First-principles data

- FeB2 [Pnma], +1% biaxial strain in the (010) plane: GW (G0W0@PBE) calculated band gap 0.52 eV
- Ni3TeO6 [R3], biaxial ε∥ = -2%, (0001) plane: DFT-PBEsol largest spin moment on one atom 1.442 μB, energy relative to the unstrained cell 8.074 meV/atom, mean in-plane stress, positive in tension -6.079 GPa; vs measured: unstrained Ni3TeO6 (R3): ordered moment 1.93 μB (for Ni, 1.5 K, neutron powder diffraction)
- B2NP [Pmm2]: PBE+D3(BJ) lattice constant a 2.825 Å, lattice constant b 6.743 Å, lattice constant c 5.032 Å, density 2.308 g/cm³, mean distance to the nearest neighbour 1.557 Å
- TaMo3Se5Te3 [Pm]: PBE+D3(BJ) volume 21.7 Å³/atom
- Zn2SeTe [R3m], [0001] axis strained uniaxially by +1%: GLLB-SC calculated band gap 1.08 eV; vs measured: unstrained ZnSe0.5Te0.5 (alloy, F-43m): band gap 2.12 eV
- TaNbWC3 [P3m1], biaxial ε∥ = -1.5%, (0001) plane: DFT-PBE density of states within about 0.2 eV of the Fermi level 0.394 states/eV per atom, energy relative to the unstrained cell 9.245 meV/atom, mean in-plane stress, positive in tension -8.823 GPa
- GeSi3O8 [C2], -0.8% biaxial strain in the (001) plane: DFT-HSE06 calculated band gap 6.96 eV
- HfNb3O8 [C2/m]: DFT-PBE density of states within about 0.4 eV of the Fermi level 0.552 states/eV per atom